1. tetragonal SnSi<sub>13</sub> in I-4m2, neutral Si vacancy (V<sub>Si</sub>) (site 3 of 7), cell size N<sub>atoms</sub> = 28: HSE06 theoretical gap between filled and empty levels 0.000 eV
2. monoclinic Sn<sub>2</sub>Ge<sub>11</sub>Si<sub>3</sub> in Pm, C substituting for Ge (C<sub>Ge</sub>) (site 7 of 11), 1 in every 22 substituted: HSE06 theoretical gap between filled and empty levels 0.187 eV
3. Ga6AlCN6 in C2, middle pair: PBEsol0 theoretical gap between filled and empty levels 0.000 eV
4. tetragonal stannic sulfide in I4<sub>1</sub>/amd, Rh substituting for Sn (Rh<sub>Sn</sub>), 1 in every 8 substituted: DD-RSH-CAM theoretical gap between filled and empty levels 0.000 eV, net spin moment of the cell 0.996 μB, largest spin moment on one atom 0.145 μB
5. betaII-dilithium manganese silicate, Fe substituting for Mn (Fe<sub>Mn</sub>), 1 in every 4 substituted: HSE06 theoretical gap between filled and empty levels 3.555 eV, net spin moment of the cell 19 μB, largest spin moment on one atom 4.538 μB
6. monoclinic Sn<sub>2</sub>Si<sub>3</sub>Ge<sub>5</sub> in Cm, Ga substituting for Si (Ga<sub>Si</sub>) (site 1 of 3), 1 in every 9 substituted: optB88-vdW theoretical gap between filled and empty levels 0.000 eV
7. InAlAsSb in Pm, neutral Sb vacancy (next to 2 Al and 2 In), 24-atom cell: HLE17 theoretical gap between filled and empty levels 0.000 eV
8. cubic Ca<sub>3</sub>SbBr<sub>3</sub> in Pm-3m, neutral Sb on the Br site (Sb<sub>Br</sub>), cell size N<sub>atoms</sub> = 28: HSE06 theoretical gap between filled and empty levels 0.000 eV, net spin moment of the cell 2 μB, largest spin moment on one atom 0.850 μB
9. monoclinic Ti<sub>2</sub>La<sub>2</sub>SiO<sub>9</sub> in C2/m, Ca substituting for La (Ca<sub>La</sub>) (19-fold site), 1 in every 4 substituted: GW (G0W0 from r2SCAN) theoretical gap between filled and empty levels 2.319 eV
10. rhombohedral VSc<sub>3</sub>O<sub>6</sub> in R-3: HSE06 theoretical gap between filled and empty levels 2.923 eV, largest spin moment on one atom 1.835 μB
11. Ga5Al3As2Sb6 in Pm, neutral Ga-on-Sb antisite (site 6 of 6), 32-atom cell: LDA theoretical gap between filled and empty levels 0.000 eV
12. trigonal Mo<sub>2</sub>SSe<sub>2</sub>Te in P3m1, Bi substituting for Te (Bi<sub>Te</sub>), 1 in every 4 substituted: r²SCAN (remark: doubtful: the moment doesn't fit the electron count, so bands are partly filled on this k-mesh) theoretical gap between filled and empty levels 0.000 eV
13. 3R-molybdenum(IV) sulfide in R3m, Bi substituting for Mo (Bi<sub>Mo</sub>), 1 in every 12 substituted: PBE0-1/3 (remark: doubtful: the run may have ended in a false, metastable or unconverged electronic or spin state) theoretical gap between filled and empty levels 0.000 eV, largest spin moment on one atom 0.359 μB
14. hexagonal silicon(IV) oxide in P6<sub>3</sub>22, Re substituting for Si (Re<sub>Si</sub>), dopant: Re, 25%: TASK (remark: doubtful: the cell's symmetry or starting geometry may have kept it from a lower structure) theoretical gap between filled and empty levels 0.000 eV
15. cubic Sn<sub>7</sub>Fe<sub>3</sub> in Im-3m, neutral Sn on the Fe site (Sn<sub>Fe</sub>), cell size N<sub>atoms</sub> = 40: r²SCAN theoretical gap between filled and empty levels 0.000 eV
16. tetragonal germanium in P4<sub>3</sub>2<sub>1</sub>2, Ni at a substitutional site (Ni<sub>Ge</sub>) (site 1 of 2), 1 in every 48 substituted: PBEsol theoretical gap between filled and empty levels 0.000 eV
17. tellurantimony (antimony tritelluride): vdW-DF3-opt2 theoretical gap between filled and empty levels 0.131 eV
18. SnGe4Si7 in P3m1, neutral Sn-on-Si antisite (site 5 of 7), 36-atom cell: mBEEF theoretical gap between filled and empty levels 0.182 eV
19. monoclinic FeRbSe<sub>2</sub> in C2/c, neutral Fe vacancy (V<sub>Fe</sub>), cell size N<sub>atoms</sub> = 32: PBEsol theoretical gap between filled and empty levels 0.153 eV
20. Cs7Fe4F15 in P21/c, Al substituting for Fe (site 1 of 2), 1 in 8: HSE06 theoretical gap between filled and empty levels 0.512 eV, net spin moment of the cell 27 μB, largest spin moment on one atom 3.618 μB
21. Pb2CdSeTe2 in C2/m: PBEsol theoretical gap between filled and empty levels 0.000 eV
22. monoclinic Zn<sub>2</sub>Hg<sub>3</sub>Cd<sub>2</sub>Te<sub>7</sub> in Cm, neutral Te vacancy (V<sub>Te</sub>) (site 2 of 7), cell size N<sub>atoms</sub> = 42: r²SCAN theoretical gap between filled and empty levels 0.053 eV
23. tetragonal copper cadmium germanium selenide, B substituting for Ge (B<sub>Ge</sub>), 1 in every 8 substituted: LDA theoretical gap between filled and empty levels 0.000 eV
24. FeSi-type ruthenium monosilicide, Ir substituting for Ru (Ir<sub>Ru</sub>), dopant: Ir, 6.25%: HSE06 theoretical gap between filled and empty levels 0.000 eV, net spin moment of the cell 1 μB, largest spin moment on one atom 0.213 μB
25. tetragonal ZnCu<sub>2</sub>GeTe<sub>4</sub> in I-42m: LDA theoretical gap between filled and empty levels 0.000 eV, theoretical widest gap near the Fermi level 0.350 eV
26. Sn4Ge9Si3 in P1, Ga substituting for Ge (site 7 of 9), 1 in 18: PBEsol theoretical gap between filled and empty levels 0.000 eV
27. monoclinic SnGe<sub>3</sub>Te<sub>4</sub> in Pm, neutral H interstitial (H<sub>i</sub>), cell size N<sub>atoms</sub> = 32: LDA theoretical gap between filled and empty levels 0.000 eV
28. stannite-type copper cadmium tin selenide, Au substituting for Cu (Au<sub>Cu</sub>), 1 in every 10 substituted: SCAN+rVV10 theoretical gap between filled and empty levels 0.000 eV
29. cubic CoRb<sub>3</sub>H<sub>6</sub> in Fm-3m, neutral Rb vacancy (V<sub>Rb</sub>) (12-fold site), cell size N<sub>atoms</sub> = 40: HSE06 theoretical gap between filled and empty levels 2.043 eV, net spin moment of the cell 1 μB, largest spin moment on one atom 0.294 μB
30. Pb6Sn2Se3Te5 in Amm2, neutral Pb interstitial, 32-atom cell: HSEsol theoretical gap between filled and empty levels 0.000 eV
31. monoclinic wolframite-type cupric tungstate in P2/c: HSE06 (remark: not the ground state) theoretical gap between filled and empty levels 3.069 eV, largest spin moment on one atom 0.790 μB; vs expt.: CuWO4 (P-1): ordered moment = 0.67 μB (for Cu)
32. Nb8FeCo7Si8 in P-4m2, far pair: HSE06 theoretical gap between filled and empty levels 0.000 eV, net spin moment of the cell 2 μB, largest spin moment on one atom 1.662 μB